compound & space group & theory & result & experimental value \\
\hline
δ-AuSn & P63/mmc & rev-vdW-DF2 & cell volume per atom 24 Å³ per atom & volume = 22.35 Å³/atom (diffraction) \\
La₃Y₂LuSe₃S₃ & Cm, no. 8 & HSE & E_f -2.2 eV atom⁻¹ & - \\